[r²SCAN] Ba2 O9 Ta5 (space group No. 123): mean atomic volume = 13.3 A^3/atom
[r2SCANh] monoclinic wolframite ScNbO4: mean atomic volume = 11.6 A^3/atom
[r2SCAN+rVV10] Ge1 Ni1 Sc1 (space group No. 62): mean atomic volume = 15.2 A^3/atom
[r²SCAN] Ag4 Ca3 (space group No. 148): mean atomic volume = 24.3 A^3/atom
[HSE06] CdSc2S4 thiospinel: mean atomic volume = 22.3 A^3/atom
[HSE06] Be1 O4 Rh2 (space group No. 62): mean atomic volume = 9.5 A^3/atom
[HSE06] K3 N1 O4 (space group No. 62): mean atomic volume = 15.6 A^3/atom; vs observed: volume 15.38 Å³/atom (diffraction)
[r2SCAN+rVV10] Mo13 Ti3 (space group No. 12): mean atomic volume = 15.5 A^3/atom
[r²SCAN] BiMg2VO6 (space group Pnma): mean atomic volume = 13.2 A^3/atom
[r²SCAN] Co1 Si3 Zr3 (space group No. 12): mean atomic volume = 16.5 A^3/atom
[r²SCAN] Na4 O6 Te1 Zn1 (space group No. 5): mean atomic volume = 11.5 A^3/atom
[HSE06] Ga1 Na1 S2 (space group No. 122): mean atomic volume = 23.2 A^3/atom
[r²SCAN] forsterite (Mg2SiO4) (space group Pnma): mean atomic volume = 10.3 A^3/atom; vs observed: volume 10.34 Å³/atom (diffraction)
[r2SCAN+D4] Bi2SbTe3 (space group P-3m1): mean atomic volume = 34.5 A^3/atom
[r²SCAN] Ba2 Ge1 In7 (space group No. 115): mean atomic volume = 29.6 A^3/atom
[r²SCAN] CaZnBi2 (space group P4/nmm): mean atomic volume = 27.8 A^3/atom